DFT results

We ran PBE on HfTiO4 (space group P-4m2) and found that its mass per unit volume is 7.515 g/cm3, its average distance from each atom to its closest neighbor is 1.985 Å, its lattice parameter along the a axis is 3.501 Å, its c lattice constant is 5.234 Å and its ⟨d<sub>NN</sub>⟩ (O site, 2-fold coordination) is 1.985 Å. As measured, HfTiO4 (Pbcn) has a density of 7.21 g/cm³. We ran PBEsol on Lu-123 (LuBa<sub>2</sub>Cu<sub>3</sub>O<sub>7</sub>) and found that its mass per unit volume is 7.486 g/cm3, its average distance from each atom to its closest neighbor is 2.063 Å, its lattice parameter along the a axis is 3.770 Å, its unit-cell edge length b is 3.856 Å, its c lattice constant is 11.48 Å and its ⟨d<sub>NN</sub>⟩ (Lu site, 8-fold coordination) is 2.350 Å. Measurements on LuBa2Cu3O7 (Pmmm) find c = 11.67 Å (epitaxial (001) MOCVD film on LaAlO3, oxygen annealed, XRD, on the paper's own axes). We ran PBE on Ce2TaPO8 (space group Cm) and found that its mass per unit volume is 6.890 g/cm3, its average distance from each atom to its closest neighbor is 1.903 Å, its lattice parameter along the a axis is 14.37 Å, its unit-cell edge length b is 3.922 Å, its c lattice constant is 5.318 Å and its β (conventional cell) is 93.89 deg. When MgLi<sub>2</sub>Sn (space group Fm-3m) is calculated with PBE, the mass per unit volume is 3.496 g/cm3, the average distance from each atom to its closest neighbor is 2.893 Å, the lattice parameter along the a axis is 6.680 Å and the ⟨d<sub>NN</sub>⟩ (Li site, 8-fold coordination) is 2.893 Å. In the lab, MgLi2Sn (Fm-3m) shows a = 6.764 Å.